{"formula": "Y4AlN5", "sg": "I4/mmm", "case": "on the lattice of Sc4AlN5", "xc": "SevenNet-0 (machine-learned potential)", "remark": "without LO-TO splitting", "highest Γ-point phonon frequency [1/cm]": 952}
{"formula": "AsB₄P₂Sb", "sg": "R3m", "xc": "PBE", "remark": "without LO-TO splitting", "highest Γ-point phonon frequency [1/cm]": 779}
{"formula": "Al₃CuPt", "sg": "P3m1", "xc": "PBE", "remark": "without LO-TO splitting", "highest Γ-point phonon frequency [1/cm]": 361}
{"formula": "S₂ScTl", "sg": "P6₃/mmc", "case": "+2% biaxial strain in the (0001) plane, other dimensions held", "xc": "PBEsol", "remark": "without LO-TO splitting", "highest Γ-point phonon frequency [1/cm]": 343}
{"formula": "cotunnite (lead(II) chloride)", "case": "-1.6% uniaxial strain along [100]", "xc": "PBEsol", "remark": "without LO-TO splitting", "highest Γ-point phonon frequency [1/cm]": 219}
{"formula": "ordered Hf₀.₂₅Ti₀.₇₅Si₂", "sg": "C222", "xc": "PET-MAD-S 1.6 (machine-learned potential)", "remark": "without LO-TO splitting", "highest Γ-point phonon frequency [1/cm]": 410}
{"formula": "ordered CdSe₀.₈Te₀.₂", "sg": "I-4m2", "xc": "Stillinger-Weber (force field)", "remark": "without LO-TO splitting", "highest Γ-point phonon frequency [1/cm]": 256}
{"formula": "HfSSe", "sg": "P-3m1", "case": "+3% biaxial strain in the (0001) plane, other dimensions held", "xc": "PET-MAD-S 1.6+D3(BJ) (machine-learned potential)", "remark": "without LO-TO splitting", "highest Γ-point phonon frequency [1/cm]": 303}
{"formula": "I₆ZnZr", "sg": "R3", "xc": "LDA", "remark": "without LO-TO splitting", "highest Γ-point phonon frequency [1/cm]": 202}
{"formula": "tetragonal perovskite BTO", "case": "+1% biaxial strain in the (001) plane", "xc": "PET-OMat-S (machine-learned potential)", "remark": "without LO-TO splitting", "highest Γ-point phonon frequency [1/cm]": 556, "measured": "unstrained BaTiO3 (P4mm): highest zone-centre phonon 515 cm⁻¹ (single crystal, Raman)"}
{"formula": "Ba₂Te₄Ti", "sg": "I4/mmm", "xc": "MACE-MPA-0 (machine-learned potential)", "remark": "without LO-TO splitting", "highest Γ-point phonon frequency [1/cm]": 165}
{"formula": "Co2PdSi6", "sg": "P-3m1", "xc": "PET-OMat-S (machine-learned potential)", "remark": "without LO-TO splitting", "highest Γ-point phonon frequency [1/cm]": 367}
{"formula": "w-aluminum nitride", "xc": "r²SCAN", "remark": "without LO-TO splitting", "highest Γ-point phonon frequency [1/cm]": 740, "measured": "AlN (F-43m): highest zone-centre phonon 646 cm⁻¹ (film, infrared spectroscopic ellipsometry)"}
{"formula": "AlB2-type niobium diboride", "xc": "PBE", "remark": "without LO-TO splitting", "highest Γ-point phonon frequency [1/cm]": 781}
{"formula": "ordered CsI₀.₇₅Br₀.₂₅", "sg": "Im-3m", "case": "at 3 GPa", "xc": "PBE", "remark": "without LO-TO splitting", "highest Γ-point phonon frequency [1/cm]": 98}
{"formula": "Ba₂OTe", "sg": "P3m1", "case": "at 4.5 GPa", "xc": "SevenNet-0 (machine-learned potential)", "remark": "without LO-TO splitting", "highest Γ-point phonon frequency [1/cm]": 338}
{"formula": "cobalt(II) selenide", "sg": "P6₃/mmc", "case": "at 8 GPa", "xc": "vdW-DF-C09", "remark": "without LO-TO splitting", "highest Γ-point phonon frequency [1/cm]": 254}
{"formula": "Al₂Ni", "sg": "P-3m1", "case": "-0.8% uniaxial strain along [0001]", "xc": "PBEsol", "remark": "without LO-TO splitting", "highest Γ-point phonon frequency [1/cm]": 369}
{"formula": "MoRu", "sg": "P-6m2", "case": "-3.6% biaxial strain in the (0001) plane, other dimensions held", "xc": "MACE-MPA-0 (machine-learned potential)", "remark": "without LO-TO splitting", "highest Γ-point phonon frequency [1/cm]": 226}
{"formula": "ordered W₀.₅Mo₀.₅O₃", "sg": "P4mm", "xc": "vdW-DF-cx", "remark": "without LO-TO splitting", "highest Γ-point phonon frequency [1/cm]": 1009}
{"formula": "Al₄AsGaP₄", "sg": "R3m", "xc": "r²SCAN", "remark": "without LO-TO splitting", "highest Γ-point phonon frequency [1/cm]": 477}
{"formula": "NiCoZnSi", "sg": "F-43m", "case": "at 6 GPa", "xc": "PET-OMat-S (machine-learned potential)", "remark": "without LO-TO splitting", "highest Γ-point phonon frequency [1/cm]": 302}
{"formula": "sodium magnesium fluoride", "sg": "Pnma", "case": "+2.25% biaxial strain in the (001) plane, other dimensions held", "xc": "r²SCAN", "remark": "without LO-TO splitting", "highest Γ-point phonon frequency [1/cm]": 476}
{"formula": "ordered GaTe₀.₅Se₀.₅", "sg": "P-6m2", "xc": "PBE+D3(BJ)", "remark": "without LO-TO splitting", "highest Γ-point phonon frequency [1/cm]": 293}